Calculated properties

Compound & Symmetry & Theory & Result & experiment \\
\hline
Ti4WN4 & I4/m & DFT-r2SCAN & net magnetization 0.00 μB/atom & - \\
BSc$_3$Sn & Pm$\bar{3}$m & DFT-r2SCAN & volume per atom 20.1 Å3/atom & volume = 19.10 Å³/atom (diffraction) \\